hybrid DFT (HSE06) run on Be2 Cu1 Ga1 Te4 (I-4) finished: average volume per atom = 24.8 Å^3/atom
DFT (r2SCAN) run on La1 Pd5 Si1 (P4/mmm) finished: average volume per atom = 17.2 Å^3/atom
r2SCAN+D4 run on Bi1 Br2 Cd2 (P21/c) finished: average volume per atom = 33.4 Å^3/atom
DFT (r2SCAN) run on Ba4 Cs2 Cu1 Ge4 Si25 Zn4 (P1) finished: average volume per atom = 21.7 Å^3/atom
r2SCAN+U run on ilmenite-type CuVO3 (R-3) finished: average volume per atom = 9.9 Å^3/atom
r2SCAN+rVV10 run on K3 S1 Sb1 Se3 (R3c) finished: average volume per atom = 30.7 Å^3/atom
DFT (r2SCAN) run on Ba1 Ca1 Pt4 U2 (P2/c) finished: average volume per atom = 24.7 Å^3/atom
HSE06+D3 run on As11 Au1 Br12 S12 (P1) finished: average volume per atom = 24.4 Å^3/atom
DFT (r2SCAN) run on Hf31 O64 Ru1 (Cm) finished: average volume per atom = 11.2 Å^3/atom
r2SCAN+rVV10 run on O16 Po4 Se1 Te3 (P1) finished: average volume per atom = 14.9 Å^3/atom
DFT (PBEsol) run on LiMg2Hf2TaN6 (Fddd) finished: average volume per atom = 10.7 Å^3/atom
DFT (r2SCAN) run on Cd1 H24 K4 Mg7 Na4 (C2/m) finished: average volume per atom = 12.1 Å^3/atom
DFT (r2SCAN) run on N1 Sc1 Zr2 (P-3m1) finished: average volume per atom = 18.0 Å^3/atom
DFT (r2SCAN) run on ZnAlP3 (Pnn2) finished: average volume per atom = 20.1 Å^3/atom
hybrid DFT (HSE06) run on BaMgPF (P4/nmm) finished: average volume per atom = 22.2 Å^3/atom
DFT (r2SCAN) run on Zr3Ta2N6 (P-3m1) finished: average volume per atom = 12.2 Å^3/atom
hybrid DFT (HSE06) run on Be1 La2 Li4 O8 Si1 (P-42m) finished: average volume per atom = 10.6 Å^3/atom
DFT (r2SCAN) run on Au9 K2 Mg1 (P2/m) finished: average volume per atom = 21.5 Å^3/atom
DFT (r2SCAN) run on Al2 Ba1 Cd3 F2 O10 Si2 (C2) finished: average volume per atom = 13.3 Å^3/atom
DFT (r2SCAN) run on Ag1 Al1 Ga4 Ti2 (P4/mmm) finished: average volume per atom = 15.6 Å^3/atom
DFT (r2SCAN) run on Co3 Mn1 Ta2 (P63/mmc) finished: average volume per atom = 13.0 Å^3/atom
hybrid DFT (HSE06) run on Mn13 Pb1 S13 Se1 (R3) finished: average volume per atom = 18.5 Å^3/atom
DFT (r2SCAN) run on B2 Ga1 Ir1 O6 (R-3) finished: average volume per atom = 8.9 Å^3/atom
DFT (r2SCAN) run on Ge1 N8 Si5 (Pm) finished: average volume per atom = 10.7 Å^3/atom
hybrid DFT (HSE06) run on LiFeO2 (lithium iron(III) oxide) (Pnma) finished: average volume per atom = 8.8 Å^3/atom
DFT (r2SCAN) run on AgAl11O17 (P63/mmc) finished: average volume per atom = 10.6 Å^3/atom
HSEsol run on Hf2 N2 Te1 (Immm) finished: average volume per atom = 18.7 Å^3/atom
r2SCAN+rVV10 run on RbCdSF (P63mc) finished: average volume per atom = 24.8 Å^3/atom
r2SCAN+rVV10 run on Hf21Te8Se6 (Imm2) finished: average volume per atom = 23.0 Å^3/atom
DFT (r2SCAN) run on α-quartz silica (P3221) finished: average volume per atom = 12.6 Å^3/atom; vs experiment: volume = 13.03 Å³/atom (diffraction)
DFT (r2SCAN) run on Ba1 Hf2 N3 (P63/mmc) finished: average volume per atom = 14.1 Å^3/atom
DFT (r2SCAN) run on Mn2In2O7 (Fd-3m) finished: average volume per atom = 10.4 Å^3/atom